DFT results

We ran GGA-PBE on CsCl-type RuAl and found that its average volume per atom is 14 Å^3/atom. In experiments on it, the volume is 13.39 Å³/atom (diffraction).

When α-Sr$_2$CrO$_4$ [#139] is calculated with vdW-DF (remark: not the ground state), the average volume per atom is 14 Å^3/atom. Experiment gives Sr2CrO4 (Pna21) a volume of 14.80 Å³/atom (diffraction).

When alpha-Co is calculated with MS2, the average volume per atom is 10 Å^3/atom. Experiment gives it a volume of 11.07 Å³/atom (diffraction).

When ordered SnS$_{1.25}$Se$_{0.75}$ [#160] (-2.25% [1$\bar{1}$00] uniaxial strain) is calculated with GGA-PBEsol, the average volume per atom is 24 Å^3/atom.

When ordered Sn$_{0.5}$Ge$_{0.5}$ [#186] is calculated with DFT-LDA, the average volume per atom is 28 Å^3/atom.

When ordered Hg$_{0.25}$Zn$_{0.75}$Se [#156] is calculated with PBEsol+D3(BJ), the average volume per atom is 23 Å^3/atom.

When ordered Mg$_{0.2}$Zn$_{0.8}$S$_{0.6}$Se$_{0.4}$ [#160] (+1.2% [1$\bar{1}$00] uniaxial strain) is calculated with PET-MAD-S 1.6 (machine-learned potential), the average volume per atom is 22 Å^3/atom.

When Ba2SrTi3O9 [Amm2] (-0.5% biaxial strain in the (001) plane) is calculated with rigid-ion Morse (force field) (remark: doubtful), the average volume per atom is 12 Å^3/atom.